First-principles data

Calculations on Ti4PdPt3Sn4 [P-43m] with BLYP yield a calculated band gap of 0.8 eV. Calculations on LiCu2P2 [I4/mmm] (+2.4% uniaxial deformation along [001]) with PET-OMat-S (machine-learned potential) yield a mean atomic volume of 14 Å3/atom. In the lab, unstrained LiCu2P2 (I4/mmm) shows a volume of 14.43 Å³/atom (diffraction).